{"compound": "Ru3Ni", "space_group": "Pmmm", "system": "-1% biaxial strain in the (001) plane", "method": "MACE-MPA-0 (machine-learned potential)", "average volume per atom [Å³ per atom]": 13.1}
{"compound": "Zn6GaAl3O12", "space_group": "Cm", "system": "-1% biaxial strain in the (001) plane", "method": "GGA-PBEsol", "average volume per atom [Å³ per atom]": 10.6}
{"compound": "CoPt2Al", "space_group": "R3m", "method": "GGA-PBEsol", "average volume per atom [Å³ per atom]": 13.6}
{"compound": "In2SeS", "space_group": "R3m", "method": "SevenNet-l3i5+D3(BJ) (machine-learned potential)", "average volume per atom [Å³ per atom]": 28.3}
{"compound": "FeB2", "space_group": "P6/mmm", "system": "+1.2% uniaxial strain along [0001]", "method": "GGA-PBEsol", "average volume per atom [Å³ per atom]": 7.1, "experiment": "unstrained FeB2 (P6/mmm): volume 8.12 Å³/atom (diffraction)"}
{"compound": "ScAgO3", "space_group": "Pm-3m", "method": "MACE-MPA-0 (machine-learned potential)", "average volume per atom [Å³ per atom]": 12.9}
{"compound": "ZrNb3C4", "space_group": "R-3m", "system": "+1.5% biaxial strain in the (0001) plane", "method": "PET-OMAD-S (machine-learned potential)", "average volume per atom [Å³ per atom]": 11.6}
{"compound": "MgAl2O4", "space_group": "R3m", "system": "-1% biaxial strain in the (0001) plane", "method": "LAK", "average volume per atom [Å³ per atom]": 9.3, "experiment": "unstrained MgAl2O4 (Fd-3m): volume 9.42 Å³/atom (diffraction)"}